First-principles data

With DFT-PBE, we obtain for RuCoPtSi6 (P-3m1) (P-3m1 ordered phase, 33% dissimilar pairs) (remark: doubtful: it includes the strain energy of another functional's geometry) a formation energy of -0.37 eV/atom.
Calculations on Ga3Zn (Pm-3m) with PET-OMat-S (machine-learned potential) yield a formation energy of 0.04 eV/atom.
Calculations on ZnSnGe2O4 (I4mm) with rev-vdW-DF2 yield a formation energy of -1.31 eV/atom.
Calculations on PtCu3Sn4 (P2/m) with DFT-PBEsol yield a formation energy of -0.21 eV/atom.
Calculations on RbNi4In6 (P-6m2) with SCAN (remark: doubtful: it includes the strain energy of another functional's geometry) yield a formation energy of -0.07 eV/atom.
With SCAN, we obtain for TiNbO4 (R-3m) (remark: doubtful: it includes the strain energy of another functional's geometry) a formation energy of -2.83 eV/atom.
With DFT-PBEsol, we obtain for Li2AgAu (Fm-3m) a formation energy of -0.36 eV/atom.
With DFT-PBE, we obtain for CoNi2Si6 (I4/mmm) (remark: doubtful: it includes the strain energy of another functional's geometry) a formation energy of -0.40 eV/atom.
Calculations on NiAuAl (I-4m2) with MACE-MPA-0 (machine-learned potential) yield a formation energy of -0.07 eV/atom.
With WC, we obtain for NaSnSb (P4/nmm) a formation energy of -0.14 eV/atom.
Calculations on BiSbBr (Cm) with r2SCAN+D3(BJ) (remark: doubtful: it includes the strain energy of another functional's geometry) yield a formation energy of -0.36 eV/atom.
With MACE-MPA-0 (machine-learned potential), we obtain for HfSi3O8 (Immm) a formation energy of -2.88 eV/atom.
With DFT (LDA), we obtain for TiSi2O6 (C222) (P2 order with 67% unlike pairs) a formation energy of -3.16 eV/atom.
Calculations on K3Li3Bi2 (P-6m2) with DFT-r2SCAN yield a formation energy of -0.40 eV/atom.
Calculations on ordered Ga0.75Al0.25N (Cm) (Cm ordered phase, 29% dissimilar pairs) with revPBE (remark: doubtful: it includes the strain energy of another functional's geometry) yield a formation energy of -0.72 eV/atom.
Calculations on Hg6S5Se (P3m1) with DFT-PBE (remark: doubtful) yield a formation energy of -0.19 eV/atom.
With LAK, we obtain for V3NbC3Si (Immm) (remark: doubtful: it includes the strain energy of another functional's geometry) a formation energy of -0.01 eV/atom.
When ZnSe (F-43m) is measured, the formation enthalpy is -163 kJ/mol (298 K). With DFT-PBE, we obtain for wurtzite ZnSe a formation energy of -0.70 eV/atom.
Calculations on Sr2ZrHfO6 (P4/mbm) with DFT (LDA) (remark: doubtful: it includes the strain energy of another functional's geometry) yield a formation energy of -3.90 eV/atom.
With DFT-PBE, we obtain for BaSrPb2O6 (Cmmm) a formation energy of -1.66 eV/atom.
With rSCAN, we obtain for BaLu2Zr (P-6m2) (remark: doubtful: it includes the strain energy of another functional's geometry) a formation energy of 0.26 eV/atom.
Calculations on ZrNbTi2Si4 (Pmmm) with PET-OMat-S (machine-learned potential) yield a formation energy of -0.47 eV/atom.
Calculations on CdAg2Ge (Fm-3m) with SCAN yield a formation energy of 0.15 eV/atom.
Measurements on ZrTe2 (P-3m1) find a formation enthalpy of -1.016 eV/atom (powder, 298.15 K, fluorine combustion calorimetry). Calculations on ZrTe2 (P-3m1) with optB88-vdW yield a formation energy of -0.95 eV/atom.